{"formula": "Sb₄Se₃Te₃", "case": "freestanding sheet, in-plane εxx = εyy = +1.5%", "xc": "GGA-PBEsol", "theoretical band gap [eV]": 0.47}
{"formula": "hexagonal V₃ScAs₅", "sg": "#189", "case": "pressurized to 6 GPa", "xc": "revPBE", "net spin moment [μB/atom]": 0.26}
{"formula": "Ga5AlN6", "sg": "R3", "case": "-2.4% biaxial strain in the (0001) plane", "xc": "r²SCAN", "me* [mₑ]": 0.22}
{"formula": "tetragonal CaBa₃Sb₂O", "sg": "#123", "xc": "MACE-MPA-0 (machine-learned potential)", "elastic constant C44 [GPa]": 0.57, "Poisson's ratio from the Hill-averaged bulk and shear moduli": 0.386}
{"formula": "rhombohedral nickel oxide", "sg": "#166", "case": "+3% (0001) biaxial strain", "xc": "GGA-PBE", "strain along the (0001) plane normal [%]": -3.578}
{"formula": "tungsten ditelluride", "case": "freestanding sheet, in-plane εxx = εyy = +0.8%", "xc": "GGA-PBE", "D(E) averaged from about 0.2 eV below to about 0.2 eV above EF [states/eV per atom]": 0.156}
{"formula": "cubic ZnCd₃Te₄", "sg": "#215", "xc": "CHGNet 0.3.0 (machine-learned potential)", "G_Hill [GPa]": 2.96, "isotropic Young's modulus in the Voigt–Reuss–Hill (VRH) scheme [GPa]": 8.62, "elastic constant C11 [GPa]": 37.50, "elastic constant C12 [GPa]": 32.19, "elastic constant C44 [GPa]": 3.18, "Poisson's ratio from the Hill-averaged bulk and shear moduli": 0.458}
{"formula": "cubic indium suboxide", "sg": "#224", "xc": "r2SCAN+D4", "atomic volume [Å³/atom]": 21.0}
{"formula": "rhombohedral Al₄NiPt₃", "sg": "#146", "xc": "GGA-PBEsol", "D(E) averaged from about 0.2 eV below to about 0.2 eV above EF [states/eV per atom]": 0.203}
{"formula": "3C-SiC", "sg": "F-43m", "xc": "PBEsol+D3(BJ)", "mean electronic dielectric constant ε∞": 6.997, "direction-averaged n(0)": 2.645, "extraordinary minus ordinary refractive index": 0.000, "measured": "electronic permittivity 6.5 (3C), refractive index 2.65 (cubic, at 589 nm); SiC (phase not stated): size of the birefringence 0.043 (visible)"}
{"formula": "trigonal Ga₂InSbAs₂", "sg": "#156", "xc": "LDA", "remark": "doubtful", "D(E) averaged from about 0.2 eV below to about 0.2 eV above EF [states/eV per atom]": 0.030}
{"formula": "tetragonal silicon disulfide", "xc": "GGA-PBE", "atomic volume [Å³/atom]": 23.2, "measured": "volume 21.34 Å³/atom (diffraction)"}
{"formula": "wurtzite cadmium telluride", "sg": "#186", "case": "-0.5% [0001] uniaxial strain", "xc": "PW91", "theoretical band gap [eV]": 0.59, "measured": "CdTe (P63mc): band gap 1.47 eV (film, UV-Vis absorption)"}
{"formula": "orthorhombic In₂YN₃", "sg": "#71", "case": "+0.8% (001) biaxial strain", "xc": "GGA-PBE", "atomic volume [Å³/atom]": 13.7}
{"formula": "D022 niobium trialuminide", "case": "sheared by +0.75% between the [110] and [001] axes", "xc": "PET-OMat-S (machine-learned potential)", "remark": "without LO-TO splitting", "maximum zone-center phonon frequency (no LO-TO splitting) [cm^-1]": 351}
{"formula": "trigonal GePbCSn", "sg": "#156", "case": "+1.5% (0001) biaxial strain", "xc": "GGA-PBEsol", "strain along the (0001) plane normal [%]": -0.735}